DFT results

Crystal	Symmetry	Case	Theory	Remark	Result	experiment
YAu4Ag	F-43m	Cd substituting for Au, 1 in 16	DFT-PBE	-	N(E) within ~0.4 eV of E_F 0.462 states/eV per atom	-
manganese selenide	Fm3̄m	(001) surface plane, film thickness 12.8 Å	DFT (LDA)	-	total magnetic moment per atom 1.99 μ_B/atom	-
MgAgY	P31m	neutral Mg_Ag, 27-atom simulation cell	DFT (r2SCAN)	-	N(E) within ~0.4 eV of E_F 0.824 states/eV per atom	-
indium monotelluride	C2/m	(110) surface plane, film thickness 8.3 Å	DFT-PBEsol	-	calculated energy gap 0.40 eV	bulk InTe (I4/mcm): band gap = 0.22 eV (polycrystal, optical absorption)
phosphorus	-	2D slab, at an in-plane biaxial strain of +0.8%	DFT-PBE	-	unit cell dimension a 3.326 Å; lattice parameter b 4.660 Å; vertical height h between the lowest and highest atoms 2.106 Å	-
GeSi₂O₆	C2	Al_Si, 25% Al doping	DFT-PBE	-	cell spin magnetic moment 1 μB; largest atomic spin magnetic moment 0.196 μB	-
ordered In₀.₅Ga₀.₅P₀.₅As₀.₅	C222	neutral In_Ga, biaxially strained by -2.4% in the (110) plane (ordered-cell indices), supercell of 32 atoms, chemical potentials of the pure elements	DFT (r2SCAN)	doubtful: it includes the strain energy of another functional's geometry	formation energy 0.15 eV	-
Ir₃CoHf₄Sb₄	P4̄3m	Sn_Sb, 1/8 substitution	PET-OMAD-S (machine-learned potential)	-	substitution energy E_sub 0.26 eV	-
γ-indium monoselenide	-	2D slab, N = 3 layers	DFT (LDA)	-	m_e* 0.14 mₑ	-
ordered Mg₀.₂₅Zn₀.₇₅O	Amm2	(010) surface plane, film thickness 4.0 Å	PBEsol+D3(BJ)	doubtful: it includes the strain energy of another functional's geometry	surface formation energy 3.03 J m-2	-
WGe2	I4/mmm	Nb substituting for W, 1 in 9	DFT-PBEsol	-	N(E) within ~0.4 eV of E_F 0.289 states/eV per atom	-
Y4Hf2TiSnO14	C2/m	-	DFT-PBE	-	hole conductivity effective mass (directional harmonic mean) 1.127 mₑ; mixing energy relative to Y₄Ti₃SnO₁₄ and Y₄Hf₃SnO₁₄ in the R3̄m structure 1.453 meV atom⁻¹	-
Bi₂Na₂SO₃	Imm2	-	DFT-PBE	-	formation enthalpy -1.12 eV atom⁻¹	-
γ-Ge3N4	Fd-3m	Al substituting for Ge (4-fold site), 1 in 12	DFT-PBEsol	-	cell spin magnetic moment 0.938 μB; largest atomic spin magnetic moment 0.037 μB	-
R8 germanium	-	(101̄0) surface plane, d_slab = 9.4 Å, hydrogen termination	DFT (r2SCAN)	-	VBM depth below vacuum 4.65 eV	-
Al₃NiPt	P3m1	-	DFT (LDA)	-	N(E) within ~0.4 eV of E_F 0.238 states/eV per atom	-
Pb₂AlCo₂	P3̄m1	-	DFT (LDA)	-	N(E) within ~0.2 eV of E_F 0.838 states/eV per atom	-
InNi₂Sb	Pmn2₁	-	DFT-PBEsol	-	unit cell dimension a 3.835 Å; lattice parameter b 6.116 Å; unit cell dimension c 5.473 Å; mass per unit volume 9.157 g/cm^3; nearest-neighbor distance averaged over all atoms 2.561 Å; minimum distance between any two atoms 2.514 Å	-
CoRuV₂Ge₂	Pmn2₁	(100) surface plane, film thickness 7.6 Å	DFT-PBEsol	-	nearest-neighbor distance averaged over all atoms 2.303 Å; distance between the top and bottom atomic planes of the slab 6.971 Å; minimum distance between any two atoms 2.175 Å	-
ordered ZnSn₀.₅Ge₀.₅N₂	Pc	Ga_Ge, 1/4 substitution	DFT-PBE	-	substitution energy E_sub 1.11 eV	-
WSSe	-	neutral S vacancy in a sheet, 36-atom cell	DFT-PBEsol	doubtful	CBM depth below vacuum 3.75 eV	-
titanium dioxide	Pnma	(001) surface plane, film thickness 4.5 Å	DFT-PBEsol	-	VBM depth below vacuum 6.41 eV	TiO2 (P42/mnm): ionisation energy = 7.36 eV (single crystal, (001) face, photoelectron spectroscopy)
SnZrS₄	Imma	-	DFT-PBE	-	bulk modulus B 36 GPa	-
ordered CuGa₀.₅Al₀.₅O₂	P3̄m1	neutral V_Cu, relative to the pure elements, supercell of 32 atoms	DFT-PBEsol	-	formation energy 1.25 eV	-
Ga₂BAs₃	P3m1	neutral Bᵢ, 24-atom simulation cell	DFT-PBE	doubtful	cell spin magnetic moment 0.318 μB; largest atomic spin magnetic moment 0.013 μB	-
ordered Hf₀.₂Ti₀.₈Se₂	P3̄m1	Ta_Ti (site 2 of 2), 1/12 substitution	PBE+D3(BJ)	-	unit cell dimension a 3.532 Å; unit cell dimension c 29.52 Å; avg. dopant–NN distance (6 neighbors) 2.585 Å; relative change in volume per atom 0.198 %	-
ordered Sr₀.₂₅Ca₀.₇₅O	C2/m	(010) surface plane, film thickness 5.2 Å	PBE+D3	-	VBM depth below vacuum 3.11 eV	-
SnSi5	I-4m2	(100) surface, 7.9 Å film, hydrogen-capped	HSE06@PBE	-	calculated energy gap 1.50 eV	-
marcasite iron ditelluride	Pnnm	Sb_Te, 1/16 substitution	DFT (r2SCAN)	-	N(E) within ~0.4 eV of E_F 0.324 states/eV per atom	-
Ba3BPO3	P63/mmc	-	DFT (r2SCAN)	-	unit cell dimension a 5.515 Å; unit cell dimension c 13.62 Å	a = 5.502, c = 13.506 Å (diffraction)
anti-Ruddlesden–Popper Ca4As2O	I4/mmm	(100) surface, 4.5 Å film	DFT-PBEsol	-	VBM depth below vacuum 3.21 eV	-
Au₃W	Fm3̄m	-	PET-OMat-S (machine-learned potential)	-	formation enthalpy 0.50 eV atom⁻¹	-